BeCdSi2P4 (I-4), start: r²SCAN by GW (G0W0 from r2SCAN) => theoretical band gap E$_{g}$ 2.25 eV
tetragonal Zn$_{4}$TeSe$_{3}$ (I$\bar{4}$2m, No. 121) by hybrid DFT (HSE06) => theoretical band gap E$_{g}$ 2.30 eV
orthorhombic Ti$_{4}$Zn$_{3}$Ga (Pmmm, No. 47), spin polarisation off by DFT (r2SCAN) => theoretical band gap E$_{g}$ 0.00 eV
monoclinic iron orthoniobate (C2/m, No. 12) by DFT (r2SCAN) => theoretical band gap E$_{g}$ 1.85 eV [lab value: FeNbO4 (phase not stated): optical gap = 2.05 eV (indirect, photoelectrolysis quantum efficiency)]
orthorhombic La$_{2}$InN (Cmcm, No. 63) by hybrid DFT (HSE06) => theoretical band gap E$_{g}$ 0.00 eV
monoclinic Ba(SCN)Cl (P2$_{1}$/m, No. 11) by hybrid DFT (HSE06) => theoretical band gap E$_{g}$ 5.34 eV
orthorhombic Ti$_{7}$RuV$_{16}$O$_{32}$ (I222, No. 23) by hybrid DFT (HSE06) => theoretical band gap E$_{g}$ 0.97 eV
trigonal Tl$_{2}$SnAs$_{2}$Se$_{6}$ (P$\bar{3}$, No. 147) by hybrid DFT (HSE06) => theoretical band gap E$_{g}$ 1.06 eV [lab value: band gap = 1.08 eV (powder, diffuse reflectance)]
monoclinic CsGaTe$_{2}$ (C2/c, No. 15) by hybrid DFT (HSE06) => theoretical band gap E$_{g}$ 2.13 eV
beta-K2SO4-type rubidium molybdate by hybrid DFT (HSE06) => theoretical band gap E$_{g}$ 6.14 eV
monoclinic CaHg$_{7}$Zn$_{24}$S$_{32}$ (Cm, No. 8) by r2SCANh => theoretical band gap E$_{g}$ 2.49 eV
Fe7Pt (Im-3m) by DFT (r2SCAN) => theoretical band gap E$_{g}$ 0.00 eV